Formula & Symmetry & Case & experiment & Theory & Remark & Result \\
\hline
cubic BeS$_{2}$ & Pa-3 & - & - & DFT-PBEsol & - & static permittivity 19.0 \\
rhombohedral La$_{3}$Au$_{3}$SbAs$_{2}$H$_{3}$ & R3 & - & - & DFT-r2SCAN & - & volume 19.6 Å³/atom \\
tetragonal SrRu$_{2}$As$_{2}$ & I4/mmm & - & - & DFT-PBEsol & - & lowest optical phonon at the zone centre (negative if imaginary) 102.8 cm⁻¹ \\
orthorhombic Hg$_{2}$Mg$_{2}$STe$_{2}$Se & Amm2 & - & - & PET-OMat-S (machine-learned potential) & - & bulk modulus 39 GPa \\
rhombohedral In$_{2}$GaB$_{6}$ & R-3m & - & - & DFT-r2SCAN & - & volume 11.0 Å³/atom \\
rhombohedral Cs$_{2}$RbRhF$_{6}$ & R-3 & +0.75% shear strain between [11-20] and [0001] & - & DFT-PBEsol & - & lowest optical phonon at the zone centre (negative if imaginary) 14.74 cm⁻¹; mean electronic relative permittivity 2.560; long-wavelength refractive index (mean over directions) 1.600 \\
tetragonal Mg$_{2}$AgAlTe$_{4}$ & I-42m & - & - & DFT-PBEsol & - & volume 31.6 Å³/atom \\
ScCu4Cd & F-43m & -1.2% biaxial strain in the (110) plane & - & DFT-HSE06 & - & density of states within about 0.2 eV of the Fermi level 0.382 states/eV per atom; energy relative to the unstrained cell 2.843 meV/atom; mean in-plane stress, positive in tension -2.597 GPa \\
HfMoSe3Te & P3m1, no. 156 & - & - & DFT (LDA) & - & density of states within about 0.2 eV of the Fermi level 0.338 states/eV per atom \\
tetragonal CsKCaH$_{4}$ & I4mm & - & - & PET-OMAD-S+D3(BJ) (machine-learned potential) & - & elastic constant C44 8.95 GPa; Poisson's ratio (Hill average) 0.221; longitudinal speed of sound in a polycrystal 3.757 km/s; transverse speed of sound in a polycrystal 2.248 km/s; elastic Debye temperature 274.6 K \\
orthorhombic Ba$_{2}$PbF$_{6}$ & Immm & -0.8% biaxial strain in the (010) plane & - & DFT-r2SCAN & - & energy relative to the unstrained cell 0.752 meV/atom; mean in-plane stress, positive in tension -0.802 GPa \\
Be3CdSeTe3 & R3m & - & - & DFT-PBEsol & - & hole mass (harmonic mean over directions) 0.343 m_e; shear modulus (Hill average) 29.83 GPa; Young's modulus (Hill average) 75.89 GPa; elastic constant C11 93.64 GPa; elastic constant C12 31.63 GPa \\
hexagonal Al$_{4}$SiC$_{4}$ & P6$_{3}$mc & +2.25% uniaxial strain along [11-20] & unstrained Al4SiC4 (hexagonal wurtzite-type Al4SiC4, P63mc): band gap = 2.5 eV (phase modulated spectroscopic ellipsometry) & DFT-HSE06 & - & calculated band gap 1.71 eV \\
tetragonal Mn$_{3}$Ge & I4/mmm & - & - & DFT-PBEsol & not the ground state & lowest optical phonon at the zone centre (negative if imaginary) 217.6 cm⁻¹ \\
trigonal NbVRuC & P-3m1 & - & - & MACE-MPA-0 (machine-learned potential) & - & elastic constant C44 48.91 GPa; Poisson's ratio (Hill average) 0.354; longitudinal speed of sound in a polycrystal 6.208 km/s; transverse speed of sound in a polycrystal 2.949 km/s; elastic Debye temperature 421.4 K \\
IrNiCuAl3 & P4mm & - & - & HSE12 & - & bulk modulus 179 GPa \\
trigonal LaLi$_{2}$InO$_{4}$ & P-3m1 & - & - & DFT-PBEsol & - & elastic constant C11 135.0 GPa; elastic constant C12 74.62 GPa; elastic constant C13 52.78 GPa; elastic constant C33 195.8 GPa; elastic constant C44 -1.92 GPa \\
tetragonal BiSeO & I4/mmm & - & - & DFT-r2SCAN & - & hole mass (harmonic mean over directions) 0.629 m_e \\
trigonal BaCo$_{2}$F$_{6}$ & P-31m & +0.8% uniaxial strain along [11-20] & - & DFT-r2SCAN & - & calculated band gap 1.87 eV \\
cubic CaAl$_{2}$La & Fm-3m & - & - & DFT (LDA) & - & volume 24.8 Å³/atom \\
trigonal Lu$_{2}$O$_{2}$Te & P-3m1 & -1% biaxial strain in the (10-10) plane & - & DFT-r2SCAN & - & energy relative to the unstrained cell 2.477 meV/atom; mean in-plane stress, positive in tension -2.257 GPa \\
fergusonite yttrium niobate & - & - & a = 7.645, b = 10.999, c = 5.317 Å (structure refinement by Weitzel & Schröcke, on the paper's own axes), density = 5.52 g/cm³ & DFT-HSE06 & - & lattice constant a 7.040 Å; lattice constant b 10.97 Å; lattice constant c 5.069 Å; density 5.565 g/cm³; mean distance to the nearest neighbour 1.943 Å; β of the conventional cell 131.5 ° \\
chalcopyrite copper gallium diselenide & - & - & - & PET-OMAD-S (machine-learned potential) & - & shear modulus (Hill average) 27.33 GPa; Young's modulus (Hill average) 72.18 GPa; elastic constant C11 88.78 GPa; elastic constant C12 56.21 GPa; elastic constant C13 56.06 GPa; elastic constant C33 88.42 GPa \\
orthorhombic PdPt$_{5}$Ag$_{2}$ & Immm & -0.8% uniaxial strain along [001] & - & WC & - & density of states within about 0.2 eV of the Fermi level 0.973 states/eV per atom \\